Calculated properties

- MnFeP2Te6, sheet: DFT (PBEsol) (remark: doubtful) work function 4.55 eV
- ZrNbN2 in I41/amd, no. 141, (001) in-plane biaxial strain of +2%: WC density of states at the Fermi level 0.464 states/eV per atom
- γ-phosphorus(V) nitride, uniaxial strain ∥ [001]: -3.6%: DFT (PBEsol) lattice constant a 2.622 Å, lattice constant b 12.98 Å, lattice constant c 4.251 Å, density 3.742 g/cm³, mean distance to the nearest neighbour 1.662 Å, shortest distance from N to its first shell of neighbours 1.582 Å; vs measured: P3N5 (Imm2): a = 2.613, b = 12.872, c = 4.4 Å (diffraction, on the paper's own axes); unstrained P3N5 (γ, Imm2): density = 3.65 g/cm³
- MnPtCoNi5 in Pmmm, no. 47: SevenNet-0 (machine-learned potential) lowest optical phonon at the zone centre (negative if imaginary) 85.98 cm⁻¹
- TaReS2Se2 in P-6m2, no. 187: PET-OMat-S (machine-learned potential) (remark: doubtful: it includes the strain energy of another functional's geometry) formation energy -0.50 eV/atom
- δ-titanium(III) nitride: optB88-vdW density of states within about 0.2 eV of the Fermi level 0.429 states/eV per atom, mean Fermi velocity 6.938 10⁵ m/s, shear modulus (Hill average) 191.1 GPa, Young's modulus (Hill average) 469.4 GPa, elastic constant C11 599.6 GPa, elastic constant C12 132.0 GPa; vs measured: shear modulus = 210 GPa (polycrystal, 298 K), Young's modulus = 440 GPa, C11 = 631 GPa (cubic), C12 = 165 GPa (cubic)
- beta-Ti3Au in Pm-3n, -2% biaxial strain in the (001) plane: DFT (r2SCAN) theoretical band gap 0.00 eV; vs measured: unstrained Ti3Au (A15, Pm-3n): band gap = 0 eV (a metal, no gap)
- diyttrium trisulfide, sheet: DFT (PBE) mean distance to the nearest neighbour 2.686 Å, height between the outermost atoms 6.040 Å, lattice constant a 4.019 Å, mean distance from the S site to its first shell of neighbours 2.779 Å
- lithium indium ditelluride in P-4m2, no. 115: DFT (PBE) bulk modulus 25 GPa
- Li2SrNb2O7 in I4/mmm, +1% biaxial strain in the (001) plane: DFT (PBEsol) theoretical band gap 1.58 eV
- TaVO5 in P21/m, no. 11: DFT (PBE) hole mass (harmonic mean over directions) 2.504 m_e
- ordered Al0.8Ga0.2N in R3m, no. 160: DFT (r2SCAN) theoretical smallest direct gap 3.744 eV
- H-phase Ti2AlN, (10-10) in-plane biaxial strain of -1%: SevenNet-0 (machine-learned potential) energy relative to the unstrained cell 1.855 meV/atom, mean in-plane stress, positive in tension -2.263 GPa
- KNbO3 in Pm-3m, -2.25% biaxial strain in the (110) plane, other dimensions held: DFT (PBE) theoretical band gap 1.58 eV
- H2MnO2, sheet: PW91 (remark: without LO-TO splitting) highest zone-center phonon frequency 3654 cm-1
- MoSeTe in P63mc, no. 186: DFT-LDA (remark: doubtful: it includes the strain energy of another functional's geometry) formation energy -0.46 eV/atom
- Sr4Ni9O17 in C2: PBE+U lattice constant a 10.56 Å, lattice constant b 6.157 Å, lattice constant c 11.86 Å, β of the conventional cell 98.00 °
- Mo4MnFeB4 in P4/m, no. 83, (001) in-plane biaxial strain of +3%: SevenNet-0 (machine-learned potential) volume 10.8 Å³/atom
- wurtzite aluminium nitride in P63mc, no. 186, (11-20) in-plane biaxial strain of -3%: GW (G0W0@PBE) theoretical band gap 6.01 eV; vs measured: unstrained AlN (P63mc): band gap = 6.19 eV (7 K)
- WReTe4 in Pm, no. 6: optB88-vdW volume 27.3 Å³/atom
- HgZnBiI in P3m1, no. 156: PBE+D3(BJ) lowest optical phonon at the zone centre (negative if imaginary) 32.99 cm⁻¹
- orthorhombic La2TiO5, uniaxial strain ∥ [100]: +2.4%: DFT (r2SCAN) volume 15.6 Å³/atom; vs measured: unstrained La2TiO5 (Pnma): volume = 15.46 Å³/atom (293 K, diffraction)
- SrMn2As2 in P-3m1, -1.6% biaxial strain in the (0001) plane: SevenNet-l3i5 (machine-learned potential) energy relative to the unstrained cell 3.723 meV/atom, mean in-plane stress, positive in tension -1.795 GPa
- Fe2SbTe in P-6m2, no. 187: DFT (PBEsol) bulk modulus 123 GPa
- ZrSiC2 in P63mc, no. 186: WC volume 13.1 Å³/atom
- ZrSnO4, sheet: DFT-LDA hole mass (harmonic mean over directions) 1.708 m_e
- ordered Cd0.5Zn0.5Te in P3m1, no. 156: DFT (PBE) elastic Debye temperature 173.9 K
- AuTlCl4 in C2/m, no. 12: DFT-LDA (remark: doubtful) density of states within about 0.2 eV of the Fermi level 0.269 states/eV per atom
- MnFeNi2 in P4/mmm, no. 123: DFT (PBE) lattice constant a 3.575 Å, lattice constant c 3.573 Å, density 8.298 g/cm³, mean distance to the nearest neighbour 2.527 Å
- copper monoxide in P42/mmc, no. 131, uniaxial strain ∥ [100]: -1%: PET-OMat-S (machine-learned potential) energy relative to the unstrained cell 0.500 meV/atom, uniaxial stress, positive in tension -1.504 GPa
- alpha-LiH2N, (110) in-plane biaxial strain of -3%: DFT (PBEsol) static dielectric constant 6.5
- Fe2Co2PdNi3 in Pmm2, no. 25, (001) in-plane biaxial strain of +1%: DFT (PBE) net magnetic moment 1.41 μB/atom